Computed values

| crystal | space group | case | functional | remark | result | expt. |
|---|---|---|---|---|---|---|
| ordered Sb2Se0.5Te2.5 | C2/m | under uniaxial strain of -1.5% in the [100] direction | PW91 | - | strain energy 0.434 meV atom⁻¹; σ (uniaxial, tension positive) -0.410 GPa | - |
| CuNiSn | I4/mmm | - | DFT-PBEsol | without LO-TO splitting | maximum zone-center phonon frequency (no LO-TO splitting) 258 cm-1 | - |
| SrSnS3 | R3m | - | HSE06@PBE | - | calculated lowest direct bandgap 1.014 eV | - |
| ordered Si1.5Ge0.5C | Imm2 | -3% (001) biaxial strain | DFT-PBE | - | electronic density of states near the Fermi level (within about 0.2 eV) 0.130 states/eV per atom; mean in-plane stress (negative in compression) -6.755 GPa | - |
| K4InTaCl12 | R-3m | -3% biaxial strain in the (0001) plane | DFT-PBEsol | - | strain energy 5.937 meV atom⁻¹; mean in-plane stress (negative in compression) -1.005 GPa | - |
| Nb4Ta2C3 | P-3m1 | under uniaxial strain of +1.5% in the [1-100] direction | SevenNet-l3i5 (machine-learned potential) | - | strain energy 2.343 meV atom⁻¹; σ (uniaxial, tension positive) 3.537 GPa | - |
| Ru2FeSn | Fm-3m | -2.4% biaxial strain in the (001) plane | DFT (LDA) | - | electronic density of states near the Fermi level (within about 0.2 eV) 0.925 states/eV per atom; average Fermi velocity 2.797 10⁵ m/s; DOS spin polarization near EF 27.31 %; largest on-site spin moment 2.885 Bohr magnetons | Ru2FeSn (Fm-3m): ordered moment 3.16 μB (for Fe, at 15 K, by neutron diffraction, on a powder) |
| YHfN2 | P4/mmm | - | PET-OMat-S (machine-learned potential) | - | cell volume per atom 13.0 Å³ per atom | - |
| Al2BN3 | - | freestanding sheet, ε_biax = +2% in plane | PBE+D3 | - | IP 5.36 eV | - |
| CdSiCSe | P3m1 | on the lattice of CdSiCS | DFT (LDA) | - | calculated band gap 0.00 eV | - |
| MoWV2Te8 | Pmm2 | - | rev-vdW-DF2 | - | ΔEf -0.21 eV/atom | - |
| AlSc2N3 | Immm | +3% (001) biaxial strain | DFT (r2SCAN) | - | wavenumber of the lowest-lying optical phonon at the Brillouin zone centre (negative if imaginary) -191.6 cm-1 | - |
| alpha-AlLiO2 | - | +1.5% biaxial strain parallel to (0001), zero out-of-plane strain | DFT-PBEsol | - | directionally averaged hole effective mass (harmonic mean) 1.764 m₀; strain energy 5.040 meV atom⁻¹; mean in-plane stress (negative in compression) 7.054 GPa | - |
| chalcopyrite MgSiN2 | I-42d | +0.5% uniaxial strain along [001] | SCAN | doubtful: the differences between the cells may be largely numerical noise or rounding | me* 0.42 m₀ | - |
| ordered Sc0.75Al0.25N | P-43m | - | DFT-PBEsol | - | cell volume per atom 13.3 Å³ per atom | - |
| SnCSi | P3m1 | - | DFT-PBEsol | - | calculated band gap 0.00 eV | - |
| VNbTi2Si8 | C222 | - | rev-vdW-DF2 | - | electronic density of states near the Fermi level (within about 0.4 eV) 0.327 states/eV per atom | - |
| bcc Li | - | - | DFT-PBE | - | bulk elastic modulus 14 GPa | bulk modulus 11.6 GPa (isothermal) |
| RuCo6Ni | Pm | - | MACE-MPA-0 (machine-learned potential) | - | cell volume per atom 11.4 Å³ per atom | - |
| Ni2Cu3Al3 | C2/m | +1.5% biaxial strain in the (010) plane | r2SCAN+rVV10 | - | electronic density of states near the Fermi level (within about 0.2 eV) 0.323 states/eV per atom | - |
| anti-ThCr2Si2-type BiLa2O2 | - | - | r2SCAN+rVV10 | - | electronic density of states near the Fermi level (within about 0.2 eV) 0.151 states/eV per atom | - |
| Cu7Pd | Pmm2 | - | EAM (force field) | - | polycrystalline shear modulus in the Voigt-Reuss-Hill approximation 33.92 GPa; modulus of elasticity (Hill average) 93.85 GPa | - |
| Ga2RhRu | Fm-3m | - | DFT-PBEsol | - | elastic tensor component C44 106.4 GPa; Poisson's ratio (Voigt–Reuss–Hill average) 0.295; longitudinal sound velocity vl (polycrystalline) 5.838 km s⁻¹; polycrystalline transverse sound velocity 3.149 km s⁻¹; Debye temperature from elastic constants 441.1 K | - |
| δ-TiN | - | under uniaxial strain of +0.75% in the [111] direction | PET-MAD-S 1.6 (machine-learned potential) | - | strain energy 0.484 meV atom⁻¹; σ (uniaxial, tension positive) 2.241 GPa | - |
| ZnHg2Te3 | I-4m2 | - | PBE0 | - | calculated band gap 0.94 eV | - |
| 1T-SnSe2 | P-3m1 | -1% biaxial strain in the (0001) plane | MACE-MPA-0+D3(BJ) (machine-learned potential) | - | wavenumber of the lowest-lying optical phonon at the Brillouin zone centre (negative if imaginary) 117.8 cm-1 | - |
| Al3PAs2 | P3m1 | - | DFT-PBE | - | elastic tensor component C13 35.85 GPa; elastic tensor component C33 144.8 GPa; elastic tensor component C44 37.20 GPa; Poisson's ratio (Voigt–Reuss–Hill average) 0.255; HV (empirical estimate) 6.365 GPa; longitudinal sound velocity vl (polycrystalline) 6.329 km s⁻¹ | - |
| ZrCo6Ge3Si3 | P-6m2 | +1.6% uniaxial strain along [1-100] | MACE-MPA-0 (machine-learned potential) | - | strain energy 2.427 meV atom⁻¹; σ (uniaxial, tension positive) 3.791 GPa | - |
| AuCa2Ge | Amm2 | - | DFT-PBEsol | - | ΔEf -0.67 eV/atom | - |
| Ge3HfTi2O9 | P4mm | - | DFT (r2SCAN) | - | calculated band gap 1.84 eV | - |
| V4CuLi3O12 | C2 | - | PBE+U | - | ΔEf -2.30 eV/atom | - |
| Ga3AlP4 | Amm2 | at 1.5 GPa | DFT-PBEsol | - | a-axis lattice constant 3.830 Å; length of lattice vector b 7.659 Å; cell length c 10.82 Å; density 3.766 g/cm3; mean distance to the closest neighbouring atom 2.343 Å; smallest first-neighbour distance of phosphorus 2.342 Å | - |